Formula; Symmetry; System; Method; Remark; Theoretical band gap [eV]; experimental value
SnMgI4; P-3m1; -; r2SCAN; -; 2.48; -
Li3Ta6W2Ir8Al5Sn3; R3m; -; TASK; -; 0.64; -
Be2MgTe2Se; P3m1; -; HSE06; -; 2.80; -
Sn2Al2Ca2O9; Pbcn; -; HSE06; -; 4.89; -
NaLaTiO4; P4/nmm; -; HSE06; -; 4.25; -
Ta4Mg3O12F2; C2/c; -; HSE06; -; 5.79; -
TcZnO3F3; R3; -; HSE06; -; 3.90; -
Be2Si; Fm-3m; -; HSE06; -; 0.00; -
Al2SiO5; C2/c; -; HSE06; -; 7.99; Al2SiO5 (Pnma): band gap = 9.1 eV (single crystal, XPS valence edge plus core-level electron energy loss onset)
InLa3Se6; Cmc21; -; DD-r2SCANH with spin-orbit coupling; -; 2.83; -
Ca3V5O12; R-3c; -; r2SCAN+U; -; 0.49; -
MgCuCs3SF4; P21/m; -; HSE06; -; 3.23; -
W6MnO12; R-3; -; HSE06; -; 1.88; -
GaPb5KO12; C2/m; -; HSE06; -; 1.75; -
TaAlN2; P63/mmc; -; HSE06; -; 1.63; -
WHoO4Br; P-1; -; r2SCAN; 4f levels left out; 2.94; -
ReTeSe; P-1; -; HSE06; -; 1.18; -
Ba2ZrSe2S2; I4/mmm; -; HSE06; -; 1.17; -
GaIn2As3; Cmc21; -; r2SCAN+rVV10; -; 0.40; -
Cu2BiSbS4; P21/m; -; HSE06; -; 1.23; -
LaMg2Ru; Cmcm; -; r2SCAN; -; 0.00; -
K3Na(SO4)2; P-3m1; -; HSE06; -; 7.46; -
Zr3Sc13N16; I4/mmm; no spin; r2SCAN; -; 0.00; -
RhPt2PdSe4I2F2; P1; -; rev-vdW-DF2; -; 0.00; -